crystal, symmetry, case, method, atomic volume [Å³/atom], observed
rhombohedral AlGaIn2Se6, R3, -, PBEsol, 23.0, -
4H-ZnS, -, -, PBEsol, 19.2, "volume 19.81 Å³/atom (4-layer polytype, diffraction)"
hexagonal ReSTe, P-6m2, -, r²SCAN+D3(BJ), 21.2, "ReSTe (F-43m): volume 21.11 Å³/atom (296 K, diffraction)"
tetragonal NiZnPCl, I-4m2, at 6 GPa, PBE, 16.0, -